Simulation summary

Heusler VCo₂Sn
functional: DFT-LDA
theoretical bandgap energy: 0.0 eV

Ba₄H₃FCl₄ [No. 121]
functional: DFT (PBE)
crystal density: 4.129 g cm⁻³
average nearest-neighbor distance: 2.869 Å
a: 6.269 Å
c-axis lattice parameter: 14.60 Å
mean F–neighbor distance (4 nearest neighbors): 2.672 Å
mean H–neighbor distance (4 nearest neighbors): 2.681 Å

VSiC₂ [No. 156], P_C (next to 1 Si and 3 V), x_P = 25%
functional: DFT (PBE)
electronic density of states near the Fermi level (within about 0.4 eV): 0.610 states/eV per atom
electron spin polarization in an energy window around E_F: 9.80 %
total magnetic moment per cell: 0.869 μB
maximum site-projected spin moment: 0.459 μB

rhombohedral bismuth selenide, ultrathin sheet, 1L nanosheet
functional: PBE+D3(BJ)
electron affinity (EA): 5.0 eV

Hf₃P₂S₃ [No. 189]
functional: PET-OMAD-S (machine-learned potential)
highest zone-center phonon frequency of the computed cell: 407.9 cm-1

selenium (Se) [No. 5]
functional: DFT-LDA
volume: 23 Å³ per atom
lab value: Se (P21/c): volume = 30.28 Å³/atom (diffraction)

Zn₅SeTe₄(100) surface [No. 82], slab thickness = 18.9 Å
functional: DFT (PBE)
theoretical bandgap energy: 1.2 eV

Sb₈Se₅STe₆ [No. 1]
functional: r²SCAN+D3(BJ)
remark: doubtful: it includes the strain energy of another functional's geometry
mixing energy relative to Sb₄S₃Te₃ and Sb₄Se₃Te₃ in the P1 structure: 0.491 meV atom⁻¹

In [I4/mmm], (001) surface, 13.6 Å film
functional: PET-OMat-S (machine-learned potential)
surface energy γ: 0.4 J/m²
lab value: In (I4/mmm): mean surface energy = 0.674 J/m² (high temperature, near melting point)

Hf₂CrN₃ [No. 164]
functional: DFT-LDA
remark: doubtful: it includes the strain energy of another functional's geometry
formation energy per atom: -1.7 eV atom⁻¹

FeB-type titanium monosilicide(001) surface [No. 62], slab thickness = 5.0 Å
functional: r2SCAN meta-GGA
electron work function: 4.3 eV

zinc telluride (ZnTe), V_Zn×, 32-atom supercell, Zn-rich conditions
functional: revPBE
remark: doubtful: it includes the strain energy of another functional's geometry
formation enthalpy: 2.0 eV

InGaAl₂As₂Sb₂ [No. 42]
functional: DFT (PBEsol)
mixing energy relative to GaAlAsSb and InAlAsSb in the Pmm2 structure: -1.289 meV atom⁻¹

In3PAs2 [I-4m2], neutral In-on-P antisite, under -1.5% of biaxial strain in the (001) plane, 30-atom cell, from the pure elements
functional: DFT (PBEsol)
formation enthalpy: 2.2 eV

AuInSn [R-3m], (0001) surface, 7.6 Å film
functional: SevenNet-l3i5 (machine-learned potential)
surface energy γ: 0.3 J/m²

W₃MoS₈ [No. 25]
functional: PBE+D3(BJ)
a: 3.153 Å
lattice constant b: 12.13 Å
c-axis lattice parameter: 5.462 Å

TaGe2 [P6222], (0001) surface, 9.0 Å film
functional: DFT (PBEsol)
electron work function: 4.4 eV

SnGeO4 [Pmn21], (100) surface, 4.6 Å film
functional: DFT (PBEsol)
electron affinity (EA): 6.6 eV

InAlAsSb [No. 6]
functional: PBEsol+D3(BJ)
remark: doubtful: it includes the strain energy of another functional's geometry
formation energy per atom: -0.1 eV atom⁻¹

Au3CuSn4 [C2/m], (100) surface, 10.8 Å film
functional: DFT (PBEsol)
surface energy γ: 1.0 J/m²

copper (Cu)
functional: DFT (PBE)
volume: 12 Å³ per atom
lab value: volume = 11.81 Å³/atom (diffraction)

WMo [No. 74]
functional: CHGNet 0.3.0 (machine-learned potential)
volume: 16 Å³ per atom

3R-MoSSe, ultrathin sheet, 1L nanosheet
functional: DFT-LDA
remark: doubtful
harmonic mean of the directional hole effective masses: 0.676 m₀

Mn₂PAsS₆ [No. 8]
functional: r2SCAN meta-GGA
theoretical bandgap energy: 0.0 eV

PbSnO₂Cl₂ [No. 7]
functional: rev-vdW-DF2
theoretical minimum vertical band gap: 2.433 eV

Ru₂Si(100) surface [No. 62], slab thickness = 10.5 Å
functional: DFT (PBEsol)
surface energy γ: 2.9 J/m²

cubic perovskite CsCdBr3 [Pm-3m]
functional: PBE+D3(BJ)
average electron effective mass: 0.15 m₀

rh-indium oxide(0001) surface, slab thickness = 7.3 Å
functional: DFT (PBEsol)
surface energy γ: 1.1 J/m²

Sn₂GeSiO₈ [No. 2]
functional: AM05
remark: doubtful: it includes the strain energy of another functional's geometry
mixing energy relative to Ge₃SiO₈ and Sn₃SiO₈ in the C2/m structure: 10.52 meV atom⁻¹

WTi₃C₄(11-20) surface [No. 166], slab thickness = 4.6 Å
functional: MACE-MPA-0 (machine-learned potential)
surface energy γ: 3.2 J/m²

beta-NiMn
functional: DFT (PBE)
volume: 12 Å³ per atom
lab value: volume = 13.23 Å³/atom (diffraction)

hcp aluminum
functional: DFT (PBE)
a: 2.831 Å
c-axis lattice parameter: 4.792 Å
crystal density: 2.694 g cm⁻³
average nearest-neighbor distance: 2.831 Å
separation of the closest pair of atoms: 2.831 Å
lab value: Al (Fm-3m): density = 2.7 g/cm³ (cast)